First-principles data

Measurements on Si0.5Ge0.5 (diamond-type random alloy, Fd-3m) find a highest zone-centre phonon of 490 cm⁻¹ (film, 300 K, Raman scattering). Tersoff (force field) gives wurtzite SiGe (space group P63mc) (+2.4% shear strain between [11-20] and [0001]) (remark: without LO-TO splitting) a top optical phonon of 452 cm-1. HSE06 predicts that HfV2Ga4 (space group I4/mmm) (remark: without LO-TO splitting) has a top optical phonon of 314 cm-1. HSE06 predicts that W3Hf2Ta (space group P4/mmm) (with the lattice vectors of TaNb2W3) (remark: without LO-TO splitting) has a top optical phonon of 188 cm-1. WC predicts that SnMg3O (space group Pm-3m) (with the lattice vectors of Mg3GeO) (remark: without LO-TO splitting) has a top optical phonon of 417 cm-1. PBEsol gives spinel Ni2GeO4 (+2% biaxial strain parallel to (001), zero out-of-plane strain) (remark: without LO-TO splitting) a top optical phonon of 630 cm-1. When unstrained CoSi (B20 cubic, P213) is measured, the highest zone-centre phonon is 423.4 cm⁻¹ (single crystal, 40 K, inelastic neutron scattering). HSE06 predicts that CsCl-type CoSi (-0.5% uniaxial strain parallel to [001]) (remark: without LO-TO splitting) has a top optical phonon of 278 cm-1. r2SCAN predicts that In2YNaBr6 (space group R3) (sheared by +5.4% between the [0001] and [11-20] axes) (remark: without LO-TO splitting) has a top optical phonon of 196 cm-1. PBEsol gives ordered AlP0.25Sb0.75 (space group P-4m2) (remark: without LO-TO splitting) a top optical phonon of 376 cm-1. PET-OMAD-S (machine-learned potential) gives Cd3Pb2STe4 (space group R3m) (remark: without LO-TO splitting) a top optical phonon of 244 cm-1. PET-OMAD-S (machine-learned potential) gives ZnLiRbF6 (space group P312) (-1.5% uniaxial strain parallel to [0001]) (remark: without LO-TO splitting) a top optical phonon of 471 cm-1. r2SCAN gives CdZnFe2Ti8 (space group I4/mmm) (remark: without LO-TO splitting) a top optical phonon of 344 cm-1. PBEsol predicts that Hf4CoPd (space group P4/mmm) (remark: without LO-TO splitting) has a top optical phonon of 174 cm-1.